r2SCAN+rVV10 run on Rb2AgGdCl6 (Fm-3m) finished: enthalpy of formation = -2.14 eV/atom
r2SCAN run on Mg2Rh3Ga (P-3m1) finished: density ρ = 8.36 g/cm3, E_hull (compound itself excluded from the hull) = -8 meV per atom, E_coh = 4.41 eV/atom, density of states at the Fermi energy = 0.36 per eV per atom
r2SCAN+U run on Li5Mn2O2F8 (P1) finished: density ρ = 3.11 g/cm3, E_hull (compound itself excluded from the hull) = 113 meV per atom
r2SCAN+D4 run on NSe2Cl3 (P2_1/c) finished: magnetic moment = 0.00 μB per atom
r2SCAN run on V3Mo2GaC4 (P-6m2) finished: enthalpy of formation = -0.37 eV/atom
r2SCAN+U run on CeGdSc2O6 (P2_1/m) finished: cell volume per atom = 12.8 Å3/atom
r2SCAN run on GdZr2Ir3Sb3 (Imm2) finished: maximum atomic magnetic moment μ_max = 7.08 μB, saturation magnetization = 0.45 T, abs(P(E_F)) = 23 %, ferromagnetic stabilization energy relative to the lowest competing magnetic order = 4 meV per magnetic atom
r2SCAN run on CsRb2Na3P2 (P3m1), gap: HSE06, wavelength: 589, thickness: 500 finished: computed Kane energy at the minimum direct band gap = 0.56 eV
r2SCAN run on Na2TiTeO6 (R-3) finished: density ρ = 4.80 g/cm3, E_hull (compound itself excluded from the hull) = 23 meV per atom, E_coh = 4.72 eV/atom
r2SCAN run on Cs34Sr7S24 (P1) finished: cell volume per atom = 41.9 Å3/atom
r2SCAN+U+rVV10 run on V3TeBr7 (P1) finished: maximum atomic magnetic moment μ_max = 2.03 μB, saturation magnetization = 0.23 T, ferromagnetic stabilization energy relative to the lowest competing magnetic order = 2 meV per magnetic atom
PBEsol+DMFT at 600 K with a fixed double counting run on Ti4TaMn2Si (I4/mcm), double counting: fixed, kelvin: 600 finished: relative DMFT spectral weight of the magnetic ions at the poorer gap edge (taken as 0 for no gap or a gap set by a wide band) = 0.0 %
r2SCAN run on ScMnFeGe (F-43m) finished: enthalpy of formation = -0.13 eV/atom
r2SCAN run on LiB4CN3 (Cmcm) finished: magnetic moment = 0.00 μB per atom
r2SCAN run on Y3Sc2Ni5Sb5 (Imm2) finished: computed lowest direct bandgap = 0.49 eV
optB86b-vdW run on Pa2Cu (R-3m) finished: magnetic moment = 0.00 μB per atom
r2SCAN+rVV10 run on Cs3VSe4 (Pnma) finished: ΔE for loss of solid elemental Se = 1.71 eV per Se atom, weight loss as selenium in the first decomposition step = 15.5 %
PBEsol run on MnGeF6 (R-3) finished: cell volume per atom = 13.2 Å3/atom
r2SCAN+rVV10 run on elpasolite K2NaCoF6 finished: enthalpy of formation = -2.83 eV/atom
r2SCAN run on AgAuS (I4_1/amd) finished: magnetic moment = 0.00 μB per atom
HSE06 run on Ba4SnI5 (C2/m) finished: computed band gap = 0.61 eV
r2SCAN run on TbIrBi (P6_3mc) finished: density ρ = 13.44 g/cm3, E_hull (compound itself excluded from the hull) = 178 meV per atom, density of states at the Fermi energy = 0.67 per eV per atom
r2SCAN run on LiLuZrPt (F-43m) finished: cell volume per atom = 19.3 Å3/atom
PBE run on Sr2GaTaO6 (Fm-3m) finished: cell volume per atom = 12.7 Å3/atom; vs measured: Sr2GaTaO6 (I4/m): volume = 12.27 Å³/atom (298 K, diffraction)
r2SCAN+U run on U2O3 (P-3m1) finished: density ρ = 11.16 g/cm3
HSE06 run on Tl2Ag3InTe4 (Pmn2_1) finished: computed lowest direct bandgap = 0.94 eV
r2SCAN run on Y2NiN2 (I4/mmm) finished: magnetic moment = 0.00 μB per atom
r2SCAN run on MgPd5P (P4/mmm) finished: enthalpy of formation = -0.61 eV/atom
PBE+U run on VP2O7 (P2_1) finished: density ρ = 2.85 g/cm3
r2SCAN+U run on SrFeSi2O6 (Cmcm) finished: enthalpy of formation = -2.89 eV/atom
r2SCAN+U run on Ho2CoPa4O14 (C2/m) finished: B_0 = 211 GPa
r2SCAN run on Ra3Fe4O8Cl2 (C2/m) finished: computed lowest direct bandgap = 2.71 eV